{"formula": "cesium tetraiodomercurate (Cs2HgI4)", "sg": "P2_1/m", "xc": "HSE06", "calculated smallest direct band-gap energy E_g,dir [eV]": 2.96}
{"formula": "Fe4TlS5", "sg": "C2/m", "xc": "r2SCAN", "formation enthalpy [eV/atom]": -0.58}
{"formula": "MnSrSi2O6", "sg": "C2", "xc": "r²SCAN+U", "mean atomic volume [Å³/atom]": 12.8}
{"formula": "Cu2AlPSe4", "sg": "I-4", "xc": "HSE06", "calculated smallest direct band-gap energy E_g,dir [eV]": 1.15}
{"formula": "RbAs", "sg": "P3_121", "xc": "HSEsol", "magnetic moment per atom [μ_B/atom]": 0.00}
{"formula": "1:2 ordered perovskite barium magnesium tantalate", "lab value": "density = 7.637 g/cm³ (perovskite, theoretical density from lattice constants)", "xc": "r²SCANh", "calculated smallest direct band-gap energy E_g,dir [eV]": 4.92, "calculated SOC-corrected band gap [eV]": 4.66, "density ρ [g cm⁻³]": 7.65, "decomposition energy (negative if stable) [meV atom⁻¹]": -70}
{"formula": "K2P4O11", "sg": "P1", "xc": "r2SCAN", "magnetic moment per atom [μ_B/atom]": 0.00}
{"formula": "sodium dihydrogen phosphate (NaH2PO4)", "sg": "Cc", "lab value": "NaH2PO4 (P21/c): formation enthalpy = -1536.8 kJ/mol, or -1.991 eV/atom (298 K)", "xc": "r²SCAN+rVV10", "formation enthalpy [eV/atom]": -1.95}
{"formula": "Cu3CaNa2O6", "sg": "P-1", "xc": "r2SCAN", "mean atomic volume [Å³/atom]": 11.7}
{"formula": "TiAs", "sg": "Fm-3m", "xc": "PBE", "mean atomic volume [Å³/atom]": 17.5}
{"formula": "KCs2P7", "sg": "P1", "xc": "r²SCAN+rVV10", "formation enthalpy [eV/atom]": -0.50}
{"formula": "TcZr2Li", "sg": "Fm-3m", "xc": "r2SCAN", "density ρ [g cm⁻³]": 6.63, "decomposition energy (negative if stable) [meV atom⁻¹]": 58, "cohesive energy E_c [eV/atom]": 4.98, "DOS at E_F [per eV per atom]": 0.80}
{"formula": "johannsenite (MnCaSi2O6)", "lab value": "bulk modulus = 97.3 GPa (single crystal, high-pressure single-crystal X-ray diffraction)", "xc": "r²SCAN+U", "bulk modulus B [GPa]": 106}
{"formula": "potassium hexafluoroantimonate (KSbF6)", "sg": "R-3", "xc": "DD-r²SCANH with spin-orbit coupling", "smallest vertical gap relative to the band gap E_g, both from DD-r2SCANH [eV]": 0.02}
{"formula": "double perovskite TiMgGd2O6", "xc": "r2SCAN", "formation enthalpy [eV/atom]": -3.53}
{"formula": "Co5Li3O8", "sg": "R-3m", "xc": "r²SCAN+U", "site magnetic moment (max.) [Bohr magnetons]": 2.55, "saturation magnetisation μ_0M_s [T]": 0.00, "E(lowest non-FM order) − E(FM) [meV per magnetic atom]": -103.4}